Na3Ag2AuF6 (C2/m) was studied in PBEsol, where its volume equals 15 A^3/atom.
BiGa2Al3As6 (#156) was studied in PBEsol, where its volume equals 25 A^3/atom.
Hg2SSe (P-4m2) was studied in PBEsol, where its volume equals 27 A^3/atom.
Within CHGNet 0.3.0 (machine-learned potential), Na3TeF (#221) (pressure: 2 GPa) is found to have a volume of 19 A^3/atom.
ScPdZnSn (#216) was studied in PET-MAD-S 1.6 (machine-learned potential), where its volume equals 18 A^3/atom.
YTi2Fe3 (#123) was studied in LDA, where its volume equals 14 A^3/atom.
Within r2SCAN, BaSWO6 (#143) is found to have a volume of 16 A^3/atom.
VIrAl2 (#123) was studied in LDA, where its volume equals 14 A^3/atom.
Within r²SCAN+D3(BJ), In2GaP2Sb (#1) is found to have a volume of 26 A^3/atom.
Within r²SCAN+rVV10, SnZn4Te5 (#156) is found to have a volume of 31 A^3/atom.
BaHgAsH (#129) (biaxial ε_∥ = -1.5%, (001) plane) was studied in HSE03, where its volume equals 23 A^3/atom.
Ca3La3Rh3PdPt2 (C2) was studied in HISS, where its volume equals 24 A^3/atom.
InGaTe2 (Cm) was studied in rev-vdW-DF2, where its volume equals 30 A^3/atom.
BeCu2 (#139) was studied in SCAN+rVV10, where its volume equals 10 A^3/atom.
Within r2SCAN, Sn2AsS (#166) (-2.4% [11-20] uniaxial strain) is found to have a volume of 24 A^3/atom.
ZnTe (zinc telluride) (#181) (biaxial ε_∥ = -2.4%, (11-20) plane) was studied in WC, where its volume equals 24 A^3/atom. When unstrained ZnTe (F-43m) is measured, the volume is 28.22 Å³/atom (diffraction).
Li3CrMo2O6 (C2/m) was studied in r2SCAN (remark: not the ground state; doubtful), where its volume equals 9 A^3/atom.
NbW4 (#87) was studied in PBEsol, where its volume equals 16 A^3/atom.
Within HSE06, Ga2AlInP4 (#38) is found to have a volume of 22 A^3/atom.
Ti3Mo2Ni (#123) was studied in r2SCAN, where its volume equals 15 A^3/atom.
BaCaGe4Se10 (#1) was studied in SevenNet-l3i5 (machine-learned potential), where its volume equals 29 A^3/atom.
Within PET-OMat-S (machine-learned potential), Al6GaP3As4 (#160) is found to have a volume of 22 A^3/atom.
Within HSE06, CuAu-I-type MnNi is found to have a volume of 13 A^3/atom. Experiment gives MnNi (P4/mmm) a volume of 11.89 Å³/atom (diffraction).
Within LDA, antiperovskite Sr3SnO (Pm-3m) is found to have a volume of 26 A^3/atom.
Y2NBi (P4/nmm) (-2% biaxial strain in the (110) plane) was studied in r²SCAN+SOC, where its volume equals 23 A^3/atom.
Within r²SCAN-L, CaGa2SiN4 (I-42m) (at 6 GPa) is found to have a volume of 11 A^3/atom.
Within r2SCAN, CaCuSb (P63/mmc) is found to have a volume of 23 A^3/atom. In the lab, it shows a volume of 23.29 Å³/atom (diffraction).
Ba4MgTe5 (#166) was studied in PET-OMAD-S (machine-learned potential), where its volume equals 38 A^3/atom.
K3VO4 (I-42m) was studied in PBEsol, where its volume equals 20 A^3/atom. In experiments on K3VO4 (I-42m), the volume is 17.82 Å³/atom (diffraction).
Within r²SCAN+D3(BJ), ZrTa3Si4Te4 (#107) is found to have a volume of 21 A^3/atom.
Within PBEsol, ilmenite-type magnesium metasilicate is found to have a volume of 9 A^3/atom. When MgSiO3 (R-3) is measured, the volume is 8.75 Å³/atom (diffraction).
Within Hartree-Fock, Ba2RhTaO6 (#225) is found to have a volume of 14 A^3/atom.